Computed values

LuMn₁₂P₇Sc (Pm) was studied in PBE, where its E_f equals -0.73 eV per atom.

Experiment gives KAgO (I-4m2) a volume of 22.20 Å³/atom (diffraction). KAgO (F-43m) was studied in PBE, where its cell volume per atom equals 19.2 Å³/atom.